Simulation summary

Pd6ZnIn5 in C2/m by MACE-MPA-0 (machine-learned potential) → formation energy -0.51 eV per atom
La4S5Te3 in P2 by optB88-vdW → calculated band gap 0.00 eV
ErPtSb in F-43m by PBEsol+U → largest spin moment on one atom 2.995 μB
IrRhSiZn in F-43m by BEEF-vdW (remark: doubtful: it includes the strain energy of another functional's geometry) → formation energy -0.49 eV per atom
Ga2InSb3(110) surface in Cmc21, 13.0 Å film by rMS-RPBEl (remark: doubtful: it includes the strain energy of another functional's geometry) → surface energy 0.33 J/m²
ZnO2 (zinc peroxide) in Pa-3, iron at the zinc position, 25% Fe by DD-r2SCANH → calculated widest gap near the Fermi level 1.258 eV, calculated gap between filled and empty levels 1.258 eV, net spin moment of the cell 0.000 μB, largest spin moment on one atom 3.077 μB [experiment: ZnO2 (Pa-3): band gap 4.6 eV (nanostructure, optical absorption)]
Cd7SSe2Te4 in Cm, mercury at the cadmium position (site 4 of 7), 1 in 14 by HSE06 → calculated widest gap near the Fermi level 1.137 eV, calculated gap between filled and empty levels 1.137 eV
MoNiP2Sr(100) surface in I-4m2, 7.8 Å film by BLYP (remark: doubtful: it includes the strain energy of another functional's geometry) → surface energy 1.01 J/m²